{"formula": "CaY3Se3", "sg": "Pm-3m", "xc": "DFT (r2SCAN)", "magnetic moment per atom [μB per atom]": 0.0}
{"formula": "Cu2 Sb2 Tl1", "sg": "I4/mmm, #139", "xc": "DFT (r2SCAN)", "mean atomic volume [Å3/atom]": 23}
{"formula": "CoOsIr", "sg": "Ama2", "xc": "DFT (r2SCAN)", "ρ [g/cc]": 18.80, "decomposition energy (negative if stable) [meV/atom]": 80, "atomisation energy per atom [eV/atom]": 6.58, "total DOS at the Fermi energy [per eV per atom]": 0.84}
{"formula": "Os4 Pb1 Pt5", "sg": "Cmmm, #65", "xc": "DFT-PBE", "mean atomic volume [Å3/atom]": 16}
{"formula": "Eu2 F2 H1 I1", "sg": "P-3m1, #164", "xc": "DFT (r2SCAN)", "maximum local magnetic moment [Bohr magnetons]": 6.75, "magnetic polarization J [T]": 1.36, "energy gain of the FM state over the most stable alternative spin configuration [meV per magnetic atom]": 1}
{"formula": "Bi2WO6", "sg": "Pca21", "xc": "HSE06+D3", "calculated min. direct gap [eV]": 3.34, "bandgap calculated with spin–orbit coupling (SOC) [eV]": 3.26, "ρ [g/cc]": 9.71, "decomposition energy (negative if stable) [meV/atom]": -47, "experiment": "density 9.5 g/cm³"}
{"formula": "wurtzite BeTe", "case": "start: r²SCAN", "xc": "G₀W₀@r²SCAN", "minimum over k of E_c(k) − E_v(k) in r2SCAN-based G0W0 [eV]": 4.04, "difference between the direct and fundamental band gaps (G0W0 from r2SCAN) [eV]": 0.61, "experiment": "BeTe (F-43m): smallest direct gap 4.2 eV"}
{"formula": "SrCu2O2", "sg": "I41/amd", "xc": "hybrid DFT (HSE06)", "calculated VBM–CBM gap [eV]": 3.2, "experiment": "band gap 3.34 eV (polycrystal, spectroscopic ellipsometry)"}
{"formula": "N1 Ti8", "sg": "P-3m1, #164", "xc": "DFT-PBE", "mean atomic volume [Å3/atom]": 16}
{"formula": "ilmenite-type CoTiO3", "xc": "r²SCAN+rVV10", "enthalpy of formation [eV/atom]": -2.5, "experiment": "formation enthalpy -1207.5 kJ/mol (trigonal, 298 K)"}
{"formula": "Gd1 Te2 Tl1", "sg": "R-3m, #166", "xc": "DFT (r2SCAN)", "bulk modulus B_0 [GPa]": 33}
{"formula": "SrMnTc2O6", "sg": "Pc", "xc": "r²SCAN+U", "ρ [g/cc]": 6.15}